DFT results

| compound | symmetry | case | functional | remark | result | measured |
|---|---|---|---|---|---|---|
| HfTiCN | R3m | at 7.5 GPa | OFR2 | - | volume per atom 11 A^3/atom | - |
| CuGa₅O₈ | F-43m, cubic | - | MACE-MPA-0 (machine-learned potential) | - | enthalpy of formation -1.8 eV/atom | - |
| Mg₅HgO₆ | P2/m, monoclinic | - | PET-OMat-S (machine-learned potential) | - | lowest zone-center optical phonon frequency (negative if imaginary) 81.42 cm^-1; isotropic average of the lattice thermal conductivity tensor at room temperature 3.648 W/mK; average κ_L at room temperature (isotopically pure) 3.685 W/mK | - |
| PtAgCu₆ | P4/mmm, tetragonal | - | PBEsol | - | bulk modulus B 173 GPa | - |
| sodium bromide (NaBr) | P4₂/mnm, tetragonal | - | HSE06 | - | enthalpy of formation -1.7 eV/atom | NaBr (Fm-3m): formation enthalpy -361 kJ/mol (compiled standard enthalpy) |
| La₂Sn₂Te | R-3m, rhombohedral | - | r2SCAN | - | out-of-plane (c-axis) ρλ product 104.1 10⁻¹⁶ Ω m² | - |
| Mg4TiSiO8 | F-43m | - | LDA | - | hole eff. mass (directional harmonic avg.) 2.250 m₀ | - |
| Ta2MoN3 | R32 | +2% uniaxial strain along [0001] | vdW-DF3-opt1 | - | electronic density of states near the Fermi level (within about 0.2 eV) 0.401 states/eV per atom; strain energy E_s 8.600 meV atom⁻¹; uniaxial stress σ (positive in tension) 13.26 GPa | - |
| NaMoIn₂F₆ | Fm-3m, cubic | - | r2SCAN | - | largest local magnetic moment (spin contribution) 1.965 Bohr magnetons | - |
| LiZnH₃ | R-3c, rhombohedral | - | r2SCAN | - | electron effective mass m* 0.45 m₀ | - |
| zinc silicon phosphide (ZnSiP₂) | Pna2₁, orthorhombic | - | r2SCAN | - | lowest zone-center optical phonon frequency (negative if imaginary) 88.22 cm^-1; relative permittivity ε_r (electronic contribution, averaged over directions) 9.420; orientationally averaged refractive index in the long-wavelength limit 3.069 | ZnSiP2 (I-42d): electronic permittivity 9.6 (in the basal plane), refractive index 3.31 (at 600 nm, in the basal plane, 300 K) |
| AuSn2Sb | R-3m | +1% biaxial strain in the (0001) plane | r2SCAN | - | a-axis lattice constant 4.239 angstrom; c 19.97 angstrom; crystal density 8.915 g/cm3; average distance from each atom to its closest neighbor 2.913 angstrom; shortest Au nearest-neighbour distance 2.863 angstrom; maximum distance from Au to its first-shell neighbors 2.863 angstrom | - |
| Mg4Sb2O | I4/mmm | - | PBEsol | without LO-TO splitting | top zone-centre optical mode 354 cm^-1 | - |
| NbTiSSe3 | P3m1 | - | LDA | - | computed energy band gap 0.0 eV | - |
| Zr₂CoAl₈ | P4/mmm, tetragonal | - | PBEsol+DMFT | - | long-time d-shell moment in the paramagnet (maximum over sites) 0.072 Bohr magnetons; max. instantaneous d moment 1.294 Bohr magnetons; ratio of the quasiparticle effective mass to the band mass 1.041 | - |
| FeTl3 | P42/mnm | - | BEEF-vdW | - | volume per atom 27 A^3/atom | - |